First-principles data

tetragonal TaW<sub>5</sub> (P4/mmm, tetragonal), (001) in-plane biaxial strain of +2% by EAM (force field) → mean atomic volume 16.5 Å³ per atom
tetragonal B<sub>7</sub>NP<sub>6</sub> (I-4m2, tetragonal), (001) in-plane biaxial strain of +3% by DFT-r2SCAN → mean atomic volume 11.3 Å³ per atom
tetragonal Bi<sub>5</sub>InBa<sub>2</sub> (I4mm, tetragonal) by PET-OMat-S (machine-learned potential) → mean atomic volume 34.9 Å³ per atom
Nb8Fe (Fmmm), at 2 GPa by MEAM (force field) → mean atomic volume 17.0 Å³ per atom
tetragonal XeF<sub>2</sub> (xenon(II) fluoride) (I4/mmm, tetragonal), +1.5% [001] uniaxial strain by PET-MAD-S 1.6+D3(BJ) (machine-learned potential) → mean atomic volume 20.6 Å³ per atom
orthorhombic Fe<sub>4</sub>EuCaSi<sub>4</sub> (Cmmm, orthorhombic), (010) in-plane biaxial strain of -2% by DFT-r2SCAN (remark: doubtful) → mean atomic volume 15.5 Å³ per atom
orthorhombic Al<sub>6</sub>AsSb<sub>5</sub> (Pmm2, orthorhombic) by PET-OMat-S (machine-learned potential) → mean atomic volume 29.0 Å³ per atom
Ru7Pt (P-6m2) by DFT-PBEsol → mean atomic volume 13.5 Å³ per atom
RbCrTe2 (C2/c) by PET-OMat-S (machine-learned potential) → mean atomic volume 38.2 Å³ per atom
orthorhombic HfSe<sub>3</sub> (hafnium triselenide) (Cmcm, orthorhombic), (010) in-plane biaxial strain of +0.5% by HSE06+D3 → mean atomic volume 24.2 Å³ per atom
tetragonal Sn<sub>3</sub>Bi<sub>4</sub>O<sub>12</sub> (I4/mmm, tetragonal) by r²SCAN+D3(BJ) → mean atomic volume 13.6 Å³ per atom
hexagonal Ni-Zn-In compound Ni6ZnIn (P-6m2), FM by DFT-r2SCAN → mean atomic volume 11.9 Å³ per atom
orthorhombic Mo<sub>13</sub>Nb<sub>3</sub> (Amm2, orthorhombic) by PET-MAD-S 1.6 (machine-learned potential) → mean atomic volume 16.1 Å³ per atom
Ta5C3As2 (R-3m) by PET-OMat-S (machine-learned potential) → mean atomic volume 13.7 Å³ per atom
tetragonal HgCdS<sub>2</sub> (P4/mmm, tetragonal) by DFT-HSE06 → mean atomic volume 20.7 Å³ per atom
triclinic C<sub>8</sub>H<sub>21</sub>NO<sub>4</sub>S (P-1, triclinic) by SevenNet-l3i5+D3(BJ) (machine-learned potential) (remark: doubtful: the cell isn't fully relaxed) → mean atomic volume 8.0 Å³ per atom; vs measured: volume = 8.43 Å³/atom (295 K, diffraction)